crystal  symmetry  system  theory  result  expt.
corundum-type Ga$_{2}$O$_{3}$  -  -  PBE0  theoretical band gap 5.36 eV  band gap = 5.1 eV (α, corundum)
NiAsO$_{3}$ (0001) surface  P$\bar{3}$1m  -  r2SCAN+U  specific surface energy 0.63 J/m2  -
KCuTe  P63/mmc  -  HSE  theoretical band gap 1.61 eV  -
CaIrO3-type MgGeO$_{3}$  -  -  r2SCAN+rVV10  magnetic moment per atom 0.00 μB per atom  -
BiZr  Cmcm  -  r2SCAN+rVV10  calculated density 9.96 g/cm^3; E$_{compound}$ − E$_{competing}$ phases -50 meV per atom; cohesive energy E$_{c}$ 4.77 eV per atom; Fermi-level density of states 0.60 per eV per atom  -
Ga$_{4}$CdSb$_{4}$S  R3m  -  HSE  theoretical smallest direct gap 0.76 eV  -
TiCoPt2  P4/mmm  pH: 1  a Pourbaix diagram (r2SCAN, with tabulated energies of ions and oxides)  aqueous decomposition free energy ΔG$_{pbx}$ at 0.8 V and pH 1 1.72 eV per atom; fraction of atoms, not counting oxygen and hydrogen, that pass into solution or the gas phase at pH 1 and a potential of 0.8 V 50 %; volume ratio of oxygen-containing solid products to the parent phase at pH 1 and 0.8 V 0.0  -
Sn$_{2}$Rh$_{2}$Sc (113) surface  P4/nmm  -  r²SCAN  specific surface energy 0.68 J/m2  -
arsenopyrite-type RuSbS  -  light: sun, lifetime: 1, gap: G0W0, bands: semilocal  G0W0 from r2SCAN, with r2SCAN's spin-orbit correction  theoretical absorber band gap in the cell 1.34 eV  -
Pd$_{2}$GdSi$_{2}$ (103) surface  I4/mmm  -  r²SCAN  specific surface energy 1.38 J/m2  -
Sb$_{3}$SeS$_{3}$  P$\bar{1}$  -  r2SCAN+D4  incompressibility 14 GPa  -
Pt$_{3}$Tm$_{4}$  R$\bar{3}$  -  r²SCAN  calculated density 13.55 g/cm^3; E$_{compound}$ − E$_{competing}$ phases 22 meV per atom; Fermi-level density of states 0.51 per eV per atom  -
HgTl$_{2}$SiTe$_{4}$ (321) surface  I$\bar{4}$2m  -  r²SCAN  specific surface energy 0.22 J/m2  -
Zn$_{2}$Ba$_{2}$P$_{3}$  C2/m  -  r2SCAN+rVV10  theoretical band gap 0.23 eV  -
half-Heusler NiScSb  -  -  r²SCAN  E$_{b}$ (hydrogenic donor) 34.5 meV; orbit radius of a donor electron in the hydrogenic model 9.6 Å; static relative permittivity ε$_{r}$ screening a point charge 20.7  -
ZnLaCsTe$_{3}$ (011) surface  Cmcm  -  r²SCAN  specific surface energy 0.29 J/m2  -